Calculations on tetragonal V2FeW (space group No. 123) with DFT (r2SCAN) yield an atomic volume of 13.1 A^3/atom.

With vdW-DF3-opt1, we obtain for Rb2HfIBr5 (space group I4mm) an atomic volume of 33.8 A^3/atom.

Calculations on Cu3Au-type Cu3Pt with OFR2 yield an atomic volume of 12.4 A^3/atom.

Calculations on tetragonal PbSiGe6 (space group No. 82) (+3% (001) biaxial strain) with DFT (LDA) yield an atomic volume of 23.9 A^3/atom.

Experiment gives TlNO3 (Pnma) a volume of 15.61 Å³/atom (300 K, diffraction). Calculations on rhombohedral thallous nitrate (space group No. 160) with DFT (r2SCAN) (remark: doubtful: it relaxed to a cell whose proportions differ from the given one's by over 8%) yield an atomic volume of 16.5 A^3/atom.

With MACE-MPA-0 (machine-learned potential), we obtain for Ru3ZnGe2 (space group P4/mmm) an atomic volume of 13.8 A^3/atom.

Calculations on SnSi5C6 (space group P-4m2) with DFT (PBEsol) yield an atomic volume of 11.2 A^3/atom.

With DFT (r2SCAN), we obtain for rhombohedral La2NiSi (space group No. 160) an atomic volume of 22.9 A^3/atom.

With hybrid DFT (HSE06), we obtain for tetragonal SnSiAs2 (space group No. 122) an atomic volume of 24.0 A^3/atom.

Calculations on TaTi2MoCo2 (space group Fmm2) with DFT (PBEsol) yield an atomic volume of 14.2 A^3/atom.

Calculations on monoclinic AuAsO2 (space group No. 11) (+1.6% (001) biaxial strain) with DFT (PBEsol) yield an atomic volume of 14.7 A^3/atom.

Calculations on tetragonal Li2MgSiSe4 (space group No. 82) with r2SCAN50 yield an atomic volume of 23.3 A^3/atom.

Calculations on hexagonal SrPdP (space group No. 187) with DFT (r2SCAN) yield an atomic volume of 22.1 A^3/atom.

Calculations on Y2NO (space group C2/m) with BLYP yield an atomic volume of 14.9 A^3/atom.

Calculations on Hg2SeTe (space group R3m) with DFT (r2SCAN) yield an atomic volume of 32.5 A^3/atom.

With PET-OMAD-S (machine-learned potential), we obtain for monoclinic NaTlCdS2 (space group No. 12) an atomic volume of 25.0 A^3/atom.